DFT results

* TiAgAl2 in P4/mmm, neutral Al vacancy, 32-atom cell: r²SCAN average displacement of first-nearest-neighbor atoms away from the defect site -0.012 Å, maximum atomic displacement in the host lattice 0.110 Å
* ordered PbTe0.25Se0.75 in Pm-3m, no. 221: GFN1-xTB (tight binding) enthalpy of mixing ΔH_mix from the Fm-3m end members PbSe and PbTe 45.79 meV per atom
* monoclinic scandium oxide: HSE computed width of the largest electronic gap close to EF 5.199 eV, computed HOMO-LUMO energy gap ΔEHL 5.199 eV; vs experimental value: Sc2O3 (Ia-3): optical gap = 5.65 eV (polycrystal, Tauc analysis of the UV absorption edge)
* fcc nickel, (1 1 1)-oriented surface, 8.1 Å thin film: GGA-PBE work function 5.06 eV; vs experimental value: work function = 5.35 eV (fcc, single crystal, (111) face, photoemission)
* NaLiSr6Ir2O12 in R32, no. 155: SCAN net magnetic moment μ 0.00 μB/atom
* hexagonal iron germanide, (10-10)-oriented surface, 7.2 Å thin film: GGA-PBE density of electronic states g(E) within roughly 0.2 eV on either side of the Fermi level 0.865 states/eV per atom, spin polarization P close to the Fermi level -22.25 %, maximum site-projected spin moment 2.224 μ_B
* ordered Hf0.5Zr0.5As2 in Pmn21, no. 31: GGA-PBEsol cell parameter a 3.661 Å, unit-cell edge length b 6.757 Å, c-axis length 8.965 Å
* Mg2SnSiN4 in I-4, no. 82, neutral nitrogen vacancy, relative to the pure elements, supercell of 32 atoms: GGA-PBEsol formation enthalpy 3.42 eV
* BaSrFe4P3Br3 in Amm2, no. 38: GGA-PBEsol avg. distance from Sr to its 12 NNs 3.340 Å
* antimony selenide in Pnma, no. 62, two-dimensional structure, 3 monolayers: PBE+D3(BJ) average nearest-neighbour interatomic distance 2.682 Å, separation of the outermost nuclei along the surface normal 17.07 Å, avg. interlayer spacing 5.914 Å
* divanadium nitride in I41/amd, no. 141, (1 1 0)-oriented surface, 4.2 Å thin film: GGA-PBEsol average nearest-neighbour interatomic distance 1.886 Å, slab thickness between the outermost nuclei 2.866 Å, separation of the closest pair of atoms 1.840 Å
* Ga3AlN3P in P3m1, no. 156, carbon substitutional on nitrogen (next to 1 Al and 3 Ga), sublattice concentration 1/12: GGA-PBEsol (remark: doubtful) density of electronic states g(E) within roughly 0.4 eV on either side of the Fermi level 0.047 states/eV per atom